Computed values

| Crystal | Symmetry | Case | observed | Functional | Remark | Result |
|---|---|---|---|---|---|---|
| trigonal ordered AgCl0.5I0.5 | P3m1, no. 156 | +1.5% strain along the [11-20] axis, no transverse cell relaxation | - | PET-OMAD-S (machine-learned potential) | - | energy relative to the unstrained cell 0.838 meV/atom; uniaxial stress, positive in tension 0.607 GPa |
| tetragonal Ga3CuNd | I4mm, no. 107 | - | volume 18.39 Å³/atom (293 K, diffraction) | LDA+U | - | volume 17.4 Å³ per atom |
| NaAg3HfS4 | Ima2 | - | - | TPSSh | - | calculated band gap 2.22 eV |
| hexagonal SnHf4C2As | P-6m2, no. 187 | - | - | r2SCAN meta-GGA | - | volume 16.5 Å³ per atom |
| tetragonal iron antimonate (FeSbO4) | I41/a, no. 88 | external pressure of 6 GPa | FeSbO4 (rutile, P42/mnm) at ambient pressure: density 6 g/cm³ (powder) | r2SCAN meta-GGA | - | lattice constant a 4.848 Å; lattice constant c 10.50 Å; density 6.499 g/cm³; mean distance to the nearest neighbour 1.921 Å; mean distance from the Sb site to its 8 nearest neighbours 2.162 Å |
| high-temperature cubic SnNi3 | - | - | - | PBEsol+DMFT | - | largest lasting moment of a d shell in the paramagnet 0.162 μB; largest instantaneous moment of a d shell 1.000 μB; mass enhancement of the quasiparticles 1.545 |
| hexagonal silver aluminate (AgAlO2) | P63/mmc, no. 194 | (11-20)-plane biaxial strain: +1.2% | - | r2SCAN meta-GGA | - | median energy of the optical transitions 5.233 eV; energy relative to the unstrained cell 4.005 meV/atom; mean in-plane stress, positive in tension 5.025 GPa |
| monoclinic Sn4Si7C | Pm, no. 6 | - | - | HSE06 hybrid DFT | - | density of states within about 0.4 eV of the Fermi level 0.082 states/eV per atom |
| orthorhombic ZnCa2Te3 | Immm, no. 71 | - | - | PET-OMAD-S (machine-learned potential) | - | shear modulus (Hill average) 19.65 GPa; Young's modulus (Hill average) 51.44 GPa; Poisson's ratio (Hill average) 0.309; longitudinal speed of sound in a polycrystal 3.718 km/s; transverse speed of sound in a polycrystal 1.955 km/s; elastic Debye temperature 213.2 K |
| Y3Sc2AlN6 | Pmm2 | - | - | r2SCAN meta-GGA | - | hole mass (harmonic mean over directions) 0.385 m_e |
| PtNi3Ge2 | P4mm | - | - | r2SCAN meta-GGA | - | lattice constant a 3.573 Å; lattice constant c 6.082 Å; density 11.04 g/cm³; mean distance to the nearest neighbour 2.351 Å |
| CdHfN2 | P3m1 | - | - | vdW-DF-C09 | without LO-TO splitting | highest zone-center phonon 656 cm⁻¹ |